Calculated properties

| Formula | Symmetry | Case | observed | Theory | Result |
|---|---|---|---|---|---|
| thortveitite (scandium disilicate) | - | at 10 GPa | - | LC-ωPBE | calculated min. direct gap 12.56 eV; median energy of optical excitations 18.93 eV |
| paraelectric thiourea (CH4N2S) | - | at 1.5 GPa | - | DD-RSH-CAM | calculated min. direct gap 5.998 eV |
| rubidium zinc tin telluride (Rb2ZnSnTe4) | I-42m, #121 | - | - | LDA | calculated min. direct gap 0.851 eV |
| PdO2F2 | P-1, #2 | at 0.5 GPa | - | GW (G0W0@r2SCAN) | calculated min. direct gap 2.655 eV |
| K2SnF6 | Fm-3m | - | - | HSE06 | calculated min. direct gap 7.852 eV |
| thortveitite-type indium disilicate | - | at 10 GPa | - | evGW0@r2SCAN | calculated min. direct gap 6.063 eV; median energy of optical excitations 14.50 eV |
| lithium tetrachlorogallate | I-4, #82 | - | - | DD-RSH-CAM | calculated min. direct gap 9.018 eV |
| CB4Cl6O | R3m | at 0.5 GPa | - | DD-r2SCANH | calculated min. direct gap 7.444 eV |
| gallium aluminum phosphide (Ga2Al3P5) | R3m, #160 | - | - | r2SCAN | calculated min. direct gap 2.420 eV |
| LaHO2 | P2_1/m, #11 | - | - | HSE06 | calculated min. direct gap 5.715 eV |
| yttrium scandium indium nitride (Y6ScInN8) | P2/m, #10 | -0.5% biaxial strain in the (100) plane | - | HSE06 | calculated min. direct gap 1.461 eV |
| alpha-tellurium dioxide | - | - | smallest direct gap = 3.79 eV (alpha-TeO2 (paratellurite), powder, diffuse reflectance spectroscopy) | r2SCAN | calculated min. direct gap 3.477 eV |